Computed values

crystal, space group, case, theory, remark, result, experiment
Ag2Hg7, P-31m, -, DFT (r2SCAN), -, formation enthalpy 0.1 eV/atom, -
AgMgCl3, P-31m, -, DFT (r2SCAN), -, mass per unit volume 3.447 g/cc; average nearest-neighbor distance ⟨dNN⟩ 2.496 Å; unit-cell parameter a 6.604 Å; c lattice constant 6.084 Å; minimum nearest-neighbour distance for Ag 2.492 Å, -
Ta4C3P, R-3m, same cell size and shape as Zr4C3P, DFT (PBEsol), -, density of states within about 0.2 eV of the Fermi energy 0.446 states/eV per atom; Hill-averaged shear modulus GH 82.39 GPa; modulus of elasticity (Hill average) 207.5 GPa; elastic stiffness coefficient c11 276.6 GPa; elastic stiffness coefficient c12 57.35 GPa; elastic stiffness coefficient c13 86.70 GPa, -
VNbY2O8, I-4m2, -, hybrid DFT (HSE06), -, unit-cell parameter a 7.178 Å; c lattice constant 6.461 Å; mass per unit volume 4.485 g/cc; average nearest-neighbor distance ⟨dNN⟩ 1.854 Å, -
Ga3CuAgNi3, Pmm2, -, SCAN, -, density of states within about 0.2 eV of the Fermi energy 0.472 states/eV per atom, -
KInAs, C2/m, -, DFT (r2SCAN), -, formation enthalpy -0.6 eV/atom, -
Pb3GeO, Pm-3m, -, PBEsol+SOC, -, computed band gap 0.0 eV, -
manganous iodide (MnI2), C2/m, same cell size and shape as MnAt2, rVV10, -, computed band gap 1.3 eV, "MnI2 (P-3m1): band gap 4.4 eV (film, 1 layer, scanning tunnelling microscopy and spectroscopy)"
Ba2AgPd3Al4, P-4m2, -, PET-OMAD-S (machine-learned potential), without LO-TO splitting, ω_max(Γ) 279 cm⁻¹, -
PtSn2Se6, C2/m, ε_biax = +2% in the (001) plane, HSEsol, -, computed minimum direct band gap 1.386 eV, -
Ca4ZnSe5, R-3m, -, MACE-MPA-0 (machine-learned potential), -, min. optical phonon freq. at Γ (imag. as negative) -29.09 cm⁻¹, -
Pb2InAl2PtSr3, Amm2, -, LAK, -, density of states within about 0.2 eV of the Fermi energy 0.365 states/eV per atom, -
Sr4BiSbBr2, P21/m, -, DFT (PBEsol), -, volume per atom 36 A^3/atom, -
C12H4I4O2S4, P-1, pressurized to 4.5 GPa, r2SCAN+D3(BJ), -, computed band gap 0.0 eV, -
C10H24Cu2N4O8, P-1, pressurized to 2 GPa, PET-OMat-S+D3(BJ) (machine-learned potential), not the ground state; without LO-TO splitting, ω_max(Γ) 3123 cm⁻¹, -
ZnFe8Zr3, R3m, spin polarization neglected, DFT (PBEsol), -, unit-cell parameter a 4.763 Å; c lattice constant 23.38 Å; mass per unit volume 8.521 g/cc; average nearest-neighbor distance ⟨dNN⟩ 2.488 Å, -